Calculated properties

GFN1-xTB (tight binding) run on Al7P3As2Sb2 (R3m) finished: volume per atom = 22.4 Å3/atom
PET-MAD-S 1.6 (machine-learned potential) run on tantalum diantimonide (P-1, triclinic) finished: volume per atom = 22.7 Å3/atom
DFT (LDA) run on H2P2ZrO6 (P-3, trigonal) finished: volume per atom = 12.0 Å3/atom [expt.: H2P2ZrO6 (P-3m1): volume 12.89 Å³/atom (diffraction)]
DFT-PBEsol run on K3Fr2Cl5 (C2/m, monoclinic) finished: volume per atom = 36.0 Å3/atom
MACE-MPA-0 (machine-learned potential) run on calcium stannate (R-3, rhombohedral), uniaxial strain ε = -1% along [11-20] finished: volume per atom = 13.8 Å3/atom [expt.: unstrained CaSnO3 (R-3): volume 13.29 Å³/atom (diffraction)]
DFT (r2SCAN) run on AgSeO3 (P21/m), +4.5% biaxial strain in the (001) plane finished: volume per atom = 13.2 Å3/atom
DFT (r2SCAN) run on GaNi6Nb (P-6m2, hexagonal) finished: volume per atom = 11.6 Å3/atom
MS-PBEl run on Sc3Ni2Zn (P4/mmm) finished: volume per atom = 16.9 Å3/atom
PET-OMat-S (machine-learned potential) run on CoMn2B2 (Cmmm, orthorhombic) finished: volume per atom = 9.0 Å3/atom
DFT-PBEsol run on Be5Se2Te3 (I-4m2) finished: volume per atom = 19.9 Å3/atom
DFT (r2SCAN) run on Al2C (P-3m1) finished: volume per atom = 14.8 Å3/atom
DFT (LDA) run on GaLaSe2 (Pmn21, orthorhombic) finished: volume per atom = 23.6 Å3/atom